When Si3Ge2Sn (P3m1) is calculated with RPBE, the electronic density of states near the Fermi level (within about 0.4 eV) is 0.096 states/eV per atom.
When Ti2SiGe (P-6m2) is calculated with PET-OMat-S (machine-learned potential), the G_VRH is 36.92 GPa, the polycrystalline Young's modulus (Hill) is 98.52 GPa, the elastic stiffness c11 is 107.3 GPa, the elastic stiffness c12 is 77.55 GPa, the elastic stiffness c13 is 106.2 GPa and the elastic stiffness c33 is 182.7 GPa.
We ran DFT (PBEsol) on V_{F}[0] in NaAuF4 (I4/mcm) (24-atom cell) and found that its maximum site-projected spin moment is 0.618 Bohr magnetons.
When ordered Ga0.5Al0.5Sb (Cm) is calculated with DFT (PBE) (remark: doubtful), the mean Fermi speed is 8.717 10⁵ m/s.
In the lab, bulk GeO2 (rutile, P42/mnm) shows a band gap of 4.68 eV. When the (110) surface of rutile GeO2 (P42/mnm) (15.6 Å film) is calculated with hybrid DFT (HSE06), the computed Eg is 3.35 eV.
When MnFeNi (alloy, Fm-3m) is measured, the shear modulus is 76.1 GPa (293 K). When MnFeNi (P3m1) is calculated with MACE-MPA-0 (machine-learned potential), the G_VRH is 74.09 GPa, the polycrystalline Young's modulus (Hill) is 186.5 GPa, the elastic stiffness c11 is 245.1 GPa, the elastic stiffness c12 is 84.89 GPa, the elastic stiffness c13 is 49.31 GPa and the elastic stiffness c33 is 302.7 GPa.
When a sheet of SnGeS2 is calculated with PBE0@PBE, the IP is 5.38 eV.
When a δ′-NbN(10-10) slab (P63/mmc) (10.2 Å film) is calculated with DFT (PBEsol), the surface energy γ is 2.59 J m-2.